rhombohedral PbSiGe$_{2}$ (No. 160), uniaxial strain ∥ [1$\bar{1}$00]: -2% by DFT (PBEsol) -> lattice constant a 4.108 Å, lattice constant c 20.89 Å, density 6.128 g/cm³, mean distance to the nearest neighbour 2.471 Å, shortest distance from Ge to its first shell of neighbours 2.382 Å, longest distance from Ge to its first shell of neighbours 2.736 Å
tetragonal MgZnO$_{2}$ (No. 115) by HSE06@PBE -> theoretical smallest direct gap 3.737 eV; vs expt.: MgZnO2 (alloy, P63mc): band gap 4.5 eV (film)
orthorhombic ScNbSi$_{2}$ (No. 38) by PET-OMat-S (machine-learned potential) -> formation energy -0.38 eV/atom
Hf2ZrTiO8 (Pm), +3% biaxial strain in the (001) plane by DFT (PBEsol) -> energy relative to the unstrained cell 10.08 meV/atom, mean in-plane stress, positive in tension 4.770 GPa
orthorhombic Ga$_{8}$PAs$_{6}$Sb (No. 25) by PET-OMAD-S (machine-learned potential) -> lowest optical phonon at the zone centre (negative if imaginary) 63.87 cm⁻¹
hexagonal MnIn$_{2}$TiO$_{6}$ (No. 187), uniaxial strain ∥ [11$\bar{2}$0]: -1% by DFT-LDA (remark: doubtful: the average over energy may be far from the value at the Fermi level itself, and can even change the other way) -> density of states within about 0.2 eV of the Fermi level 0.343 states/eV per atom, spin polarisation near the Fermi level -16.50 %
orthorhombic Sc$_{2}$In$_{3}$AlN$_{6}$ (No. 69), Fmmm atomic arrangement with 50% mixed pairs by DFT (PBE) -> volume 11.8 Å³/atom
Mn3Fe3Ga2 (C2/m) by optB86b-vdW -> density of states within about 0.2 eV of the Fermi level 0.930 states/eV per atom, spin polarisation near the Fermi level 1.98 %, largest spin moment on one atom 1.875 μB